HfPd in Pm-3m
functional: DFT (PBEsol)
unit-cell parameter a: 3.280 angstrom
ρ_calc: 13.40 g/cm³
average distance from each atom to its closest neighbor: 2.841 angstrom

CdSSeZn in Cm, no. 8, -3% biaxial strain in the (010) plane
functional: DFT (PBE)
unit-cell parameter a: 14.81 angstrom
lattice parameter b: 4.232 angstrom
unit-cell edge length c: 9.549 angstrom
ρ_calc: 4.985 g/cm³
average distance from each atom to its closest neighbor: 2.423 angstrom
shortest center-to-vertex distance in the Cd coordination polyhedron: 2.530 angstrom

N2NbTa in Imm2, no. 44, Imm2 order with 75% unlike pairs
functional: DFT (PBE)
unit-cell parameter a: 5.782 angstrom
lattice parameter b: 8.867 angstrom
unit-cell edge length c: 5.119 angstrom
ρ_calc: 11.46 g/cm³
average distance from each atom to its closest neighbor: 2.235 angstrom

Ti3PdSi4 in Pm, -1% biaxial strain in the (001) plane
functional: r2SCAN meta-GGA
unit-cell parameter a: 4.890 angstrom
lattice parameter b: 3.632 angstrom
unit-cell edge length c: 6.655 angstrom
ρ_calc: 5.091 g/cm³
average distance from each atom to its closest neighbor: 2.448 angstrom
shortest center-to-vertex distance in the Pd coordination polyhedron: 2.441 angstrom

Ge3Si5 in Cm, +3% biaxial strain in the (100) plane
functional: r2SCAN meta-GGA
unit-cell parameter a: 13.95 angstrom
lattice parameter b: 4.020 angstrom
unit-cell edge length c: 6.582 angstrom
ρ_calc: 3.248 g/cm³
average distance from each atom to its closest neighbor: 2.394 angstrom
shortest center-to-vertex distance in the Si coordination polyhedron: 2.372 angstrom

Fe2Mn2Ni3Pt in Amm2, no. 38
functional: DFT (PBEsol)
unit-cell parameter a: 2.630 angstrom
lattice parameter b: 13.96 angstrom
unit-cell edge length c: 5.160 angstrom
ρ_calc: 10.39 g/cm³
average distance from each atom to its closest neighbor: 2.495 angstrom
shortest center-to-vertex distance in the Mn coordination polyhedron: 2.486 angstrom

Al2O6SrZr in I-42m, no. 121, at 2.5 GPa
functional: DFT (PBEsol)
unit-cell parameter a: 5.166 angstrom
unit-cell edge length c: 7.480 angstrom
ρ_calc: 5.470 g/cm³
average distance from each atom to its closest neighbor: 1.971 angstrom
shortest center-to-vertex distance in the Al coordination polyhedron: 1.870 angstrom
longest Al bond length in the first coordination shell: 1.904 angstrom

hcp Rh in P63/mmc, no. 194
functional: DFT (PBEsol)
unit-cell parameter a: 2.688 angstrom
unit-cell edge length c: 4.329 angstrom
ρ_calc: 12.62 g/cm³
average distance from each atom to its closest neighbor: 2.663 angstrom
lab value: Rh (Fm-3m): density = 12.41 g/cm³ (at STP)

B2CrTa2 in P4/mbm, no. 127
functional: DFT (PBE)
unit-cell parameter a: 5.936 angstrom
unit-cell edge length c: 3.243 angstrom
lab value: a = 5.905, c = 3.231 Å (powder, experimental cell quoted from ICSD 613557)

As2AuCoS2 in P21, no. 4
functional: DFT (PBE)
unit-cell parameter a: 5.877 angstrom
lattice parameter b: 5.914 angstrom
unit-cell edge length c: 5.964 angstrom
ρ_calc: 7.528 g/cm³
average distance from each atom to its closest neighbor: 2.366 angstrom
conventional unit-cell parameter β: 90.09 deg

BiLi2NbO6 in R-3, no. 148
functional: DFT (PBE)
unit-cell parameter a: 5.266 angstrom
unit-cell edge length c: 14.46 angstrom
ρ_calc: 5.907 g/cm³
average distance from each atom to its closest neighbor: 1.986 angstrom

Zn2SeTe in R3m, +0.5% biaxial strain in the (0001) plane
functional: DFT (PBEsol)
unit-cell parameter a: 4.166 angstrom
unit-cell edge length c: 20.22 angstrom
ρ_calc: 5.530 g/cm³
average distance from each atom to its closest neighbor: 2.494 angstrom
shortest center-to-vertex distance in the Te coordination polyhedron: 2.587 angstrom
longest Te bond length in the first coordination shell: 2.626 angstrom